According to SevenNet-l3i5+D3(BJ) (machine-learned potential), LaYAl2O6 (R32, rhombohedral) has a volume of 10.6 Å³/atom.

At the DFT-PBEsol level, Cu2O (Pn-3m, cubic) shows a calculated smallest direct gap of 0.527 eV. As measured, it has a band gap of 2.1 eV (298 K).

According to DFT (LDA), MnB2 (P6/mmm) (-1.6% biaxial strain in the (0001) plane) has a magnetic moment of 0.00 μB/atom. Experimentally, unstrained MnB2 (AlB2 type, P6/mmm) has a saturation moment per atom of 0.0833 μB (bulk magnetic measurements).

At the PET-OMat-S (machine-learned potential) level, CdGa2Se4 (Aem2, orthorhombic) shows an energy relative to the I-4 order of 17.02 meV/atom.

At the DFT-PBE level, τ-boride V2Co21B6 shows a magnetic moment of 0.64 μB/atom.

According to PET-OMat-S (machine-learned potential), Al4NPAs2 (P-42m, tetragonal) has a shear modulus (Hill average) of 49.83 GPa, a Young's modulus (Hill average) of 125.8 GPa, an elastic constant C11 of 134.7 GPa, an elastic constant C12 of 66.76 GPa, an elastic constant C13 of 65.40 GPa and an elastic constant C33 of 131.9 GPa.

According to optB88-vdW, TaMoSe2Te2 (P-6m2, hexagonal) (under uniaxial strain of -2.4% in the [1-100] direction) has a volume of 24.6 Å³/atom.

At the DFT (LDA) level, ordered MoSe0.5Te1.5 (P3m1, trigonal) shows a calculated band gap of 0.46 eV.

According to r²SCAN+D3(BJ)-ATM, Cs2SnI6 (Fm-3m, cubic) has a volume of 44.6 Å³/atom. Experimentally, Cs2SnI6 (Fm-3m) has a volume of 43.67 Å³/atom (293 K, diffraction).

According to PET-OMat-S (machine-learned potential), CSiO4 (I41md, tetragonal) (under uniaxial strain of -1.2% in the [110] direction) has an energy relative to the unstrained cell of 0.481 meV/atom and a uniaxial stress, positive in tension of -1.295 GPa.

At the SCAN level, RuCoNi (P21/m, monoclinic) (under biaxial strain of +1.5% in the (100) plane) shows a density of states within about 0.2 eV of the Fermi level of 1.028 states/eV per atom, a spin polarisation near the Fermi level of -12.34 % and a largest spin moment on one atom of 1.795 μB.

According to DFT-PBE, alpha-quartz SiO2 (P3221, trigonal) (+1.6% biaxial strain in (0001), no Poisson relaxation) has a mean distance to the nearest neighbour of 1.626 Å, a shortest distance from Si to its first shell of neighbours of 1.626 Å and a longest distance from Si to its first shell of neighbours of 1.628 Å.

According to GLLB-SC, ZnSO4 (F-43m) has an electron effective mass of 0.53 m_e.

At the DFT-PBE level, a 2D sheet of AuHO2 (uniaxially strained by -1.5% along a shortest lattice vector) shows a lattice constant b of 4.613 Å, a height between the outermost atoms of 1.149 Å, a shortest distance from H to its first shell of neighbours of 1.064 Å, a longest distance from H to its first shell of neighbours of 1.064 Å and a transverse strain in the plane of 0.553 %.

According to MACE-MPA-0 (machine-learned potential), ordered Zr0.5Ti0.5CrN2 (P2/m, monoclinic) has a volume of 9.7 Å³/atom.

According to DFT (LDA), rock salt InN (Fm-3m, cubic) (under uniaxial strain of +1.5% in the [001] direction) has a lowest optical phonon at the zone centre (negative if imaginary) of 214.0 cm⁻¹.

At the DFT (r2SCAN) level, In3SbP2 (I-4m2, tetragonal) (under biaxial strain of -1.5% in the (110) plane) shows an energy relative to the unstrained cell of 3.398 meV/atom and a mean in-plane stress, positive in tension of -1.285 GPa.

According to DFT-PBE, half-Heusler YPtBi (+2% [111] uniaxial strain, lateral dimensions fixed) has a lowest optical phonon at the zone centre (negative if imaginary) of 98.82 cm⁻¹.

At the DFT-PBE level, ordered Ge0.125Si0.875C (R3m, rhombohedral) (under uniaxial strain of -1% in the [0001] direction) shows a mean transverse strain of 0.093 %.

According to HSE03, Na2Sr2CS (P-6, hexagonal) (under uniaxial strain of +3% in the [0001] direction) has a calculated band gap of 0.47 eV.

At the LAK level, WNi (R-3m) shows a calculated band gap of 0.00 eV.

At the DFT-PBEsol level, Si2VMo2N5 (R3m, rhombohedral) shows a lattice constant a of 2.756 Å, a lattice constant c of 39.85 Å, a density of 7.016 g/cm³ and a mean distance to the nearest neighbour of 1.976 Å.

According to DFT-PBEsol, Pt5PdGe2Si (Amm2) (+1.5% uniaxial strain along [010]) has a volume of 14.9 Å³/atom.

According to PET-MAD-S 1.6+D3(BJ) (machine-learned potential), Al5N4As (I-4, tetragonal) has a shear modulus (Hill average) of 100.7 GPa, a Young's modulus (Hill average) of 252.3 GPa, an elastic constant C11 of 278.0 GPa, an elastic constant C12 of 98.78 GPa, an elastic constant C13 of 130.7 GPa and an elastic constant C33 of 256.2 GPa.

At the DFT-PBEsol level, BaCaSn2O6 (Amm2) shows a volume of 13.6 Å³/atom.

At the DFT-PBEsol level, HfZrCN (P2/m) (-1.5% uniaxial strain along [001], other dimensions held) shows a density of states within about 0.2 eV of the Fermi level of 0.249 states/eV per atom, an energy relative to the unstrained cell of 4.802 meV/atom and a uniaxial stress, positive in tension of -7.977 GPa.

At the DFT-PBEsol level, LuYZrTa (Pmm2, orthorhombic) shows a density of states within about 0.2 eV of the Fermi level of 0.977 states/eV per atom and a mean Fermi velocity of 2.542 10⁵ m/s.

At the MACE-MPA-0 (machine-learned potential) level, MgSiO3 (R3c) (+3% uniaxial strain along [0001], other dimensions held) shows an energy relative to the unstrained cell of 8.337 meV/atom and a uniaxial stress, positive in tension of 9.955 GPa.

According to DFT (LDA), ordered GaP0.5Sb0.5 (P-4m2, tetragonal) has a volume of 23.5 Å³/atom.

According to DFT-PBEsol, ordered Rb0.5Li0.5BiO3 (R32, rhombohedral) has a density of 7.189 g/cm³, a mean distance to the nearest neighbour of 2.178 Å, a lattice constant a of 5.791 Å, a lattice constant c of 14.46 Å and a mean distance from the Rb site to its 3 nearest neighbours of 2.616 Å.

At the PET-MAD-S 1.6 (machine-learned potential) level, Ga4BAs2Sb3 (R3m, rhombohedral) shows a volume of 24.2 Å³/atom.

According to PBE+D3(BJ), ScB7N8 (Cm, monoclinic) (under uniaxial strain of +2% in the [010] direction) has a volume of 9.5 Å³/atom.